DFT results

Formula  Space group  System  Theory  Remark  Result  measured
Sr2ZrHfO6  P4/mmm  with the lattice vectors of Sr2ZrTiO6  PBE  -  mean nearest-neighbour (NN) spacing 2.195 Å; ⟨d⟩ from the Hf site to its 6 NNs 2.030 Å  -
Mn2NiPd  P4/mmm  -  optB86b-vdW  doubtful: it includes the strain energy of another functional's geometry  enthalpy of formation -0.08 eV/atom  -
Bi2Te3  -  2D sheet, ε = +3% along the shortest lattice translation, zero transverse strain  PBEsol  -  E_vac − E_CBM 4.70 eV  -
SrAl2TiO6  R32  under 7.5 GPa  r²SCAN  -  volumetric change -3.900 %  -
güggenite (MgCu2O3)  -  (001) in-plane biaxial strain of +3%, no out-of-plane cell relaxation  PBEsol  -  density of states within about 0.4 eV of the Fermi energy 0.368 states/eV per atom; strain energy E_s 15.73 meV/atom; average of the two in-plane principal stresses (tension taken as positive) 8.368 GPa  -
Si2GeN4  P21/m  uniaxial strain ε = +2% along [100]  GFN1-xTB (tight binding)  -  cell volume per atom 11.9 Å3/atom  -
Fe2CoNi  P4mm  -  PBEsol  -  density of states within about 0.4 eV of the Fermi energy 1.090 states/eV per atom; spin polarization near the Fermi level -26.92 %; max. atomic spin moment m_s 2.573 μ_B  -
Pb2SnTiO6  Imm2  -  mBJ  -  computed lowest direct band-gap energy E_dir 2.966 eV  -
zinc-blende AlAs  F-43m  -  r²SCAN  -  enthalpy of formation -0.63 eV/atom  formation enthalpy = -116.3 kJ/mol (cubic, 298 K)
VTiGe2  Immm  -  r²SCAN  -  density of states within about 0.4 eV of the Fermi energy 0.591 states/eV per atom  -
Bi2GaInS6  P-6m2  uniaxial strain ε = -3% along [0001]  SevenNet-0 (machine-learned potential)  -  cell volume per atom 24.9 Å3/atom  -
HfW2TiSi4  Pm  ε_biax = +1% in the (001) plane  r²SCAN  -  density of states within about 0.2 eV of the Fermi energy 0.252 states/eV per atom  -
Au2Si  P63/mmc  -  PBEsol  -  ρ 13.81 g/cc; mean nearest-neighbour (NN) spacing 2.698 Å; lattice parameter a 4.457 Å; cell parameter along the c axis 5.897 Å; ⟨d⟩ from the Si site to its 11 NNs 2.856 Å  -
Mo2Re2S5Se3  Pm  -  PBE+D3(BJ)  -  enthalpy of formation -0.59 eV/atom  -
monoclinic HfO2  P21/c  uniaxial strain ε = -3% along [001]  PBEsol  -  distance from hafnium to the furthest atom in its first coordination sphere 2.191 Å; mean transverse normal strain 0.557 %  -
Pd3Zn3Al2  Pmm2  -  LDA  -  N(E_F) 0.294 states/eV per atom  -
SnSi3O8  Fmm2  under 3 GPa  WC  -  computed lowest direct band-gap energy E_dir 3.331 eV  -
AuCrS2  R-3m  -  HSE06  not the ground state  magnetic moment 0.75 μ_B/atom  -
PbFCl-type PbFI  -  -  PET-MAD-S 1.6 (machine-learned potential)  -  cell volume per atom 27.2 Å3/atom  volume = 26.33 Å³/atom (293 K, diffraction)
PbSbAsO6  P312  -  r²SCAN  -  enthalpy of formation -1.53 eV/atom  -
AsNbO4  Pmn21  uniaxial strain ε = +1.2% along [001]  PBE+D3(BJ)  -  strain energy E_s 0.082 meV/atom; uniaxial stress (tension positive) 0.519 GPa  -
Co3Ni4Cu3  P3m1  ε_biax = -1% in the (0001) plane  PET-OMat-S (machine-learned potential)  -  cell volume per atom 10.9 Å3/atom  -
Mg2ZnO3  Immm  ε_biax = +3% in the (001) plane  CHGNet 0.3.0+D3(BJ) (machine-learned potential)  -  strain energy E_s 14.80 meV/atom; average of the two in-plane principal stresses (tension taken as positive) 7.957 GPa  -
InS  -  2D sheet, under an in-plane biaxial strain of +0.5%  rSCAN  -  IP 6.01 eV  -
In4Ga2P3As3  Cm  -  r²SCAN  -  lattice parameter a 18.05 Å; unit cell dimension b 4.135 Å; cell parameter along the c axis 8.297 Å; ρ 5.051 g/cc; mean nearest-neighbour (NN) spacing 2.477 Å; angle β between the conventional lattice vectors a and c 103.3 degrees  -
ZrSi2O6  C222  -  PBEsol+U  -  cell volume per atom 17.1 Å3/atom  -
ScInN2  R-3m  under 4 GPa  PBEsol  -  hole effective mass m_h* harmonically averaged over directions 0.399 m_e  -
WMoSe4  P-6m2  ε_biax = -1% in the (0001) plane  GLLB-SC  -  computed band-gap energy 1.26 eV  Mo0.5W0.5Se2 (monolayer, P63/mmc): optical gap = 1.57 eV (monolayer, 300 K, photoluminescence)
NaLi3H4  Pmmm  ε_biax = -1.5% in the (100) plane  PBE  -  computed lowest direct band-gap energy E_dir 3.529 eV  -
Mn3CuZn4  Im-3m  (111) in-plane biaxial strain of -3%, no out-of-plane cell relaxation  PBE  -  density of states within about 0.4 eV of the Fermi energy 0.517 states/eV per atom; max. atomic spin moment m_s 3.068 μ_B; strain energy E_s 25.53 meV/atom  -
Zn3Hg3Se2Te4  P3m1  -  PET-MAD-S 1.6 (machine-learned potential)  -  C44 16.61 GPa; Poisson's ratio ν_H in the Hill approximation 0.327; speed of sound (longitudinal, polycrystalline) 3.171 km s⁻¹; polycrystalline transverse sound velocity 1.610 km s⁻¹; elastic Debye temperature θ_D 173.1 K  -
BiSbTe3  -  2D sheet  TPSS  doubtful  IP 5.23 eV  -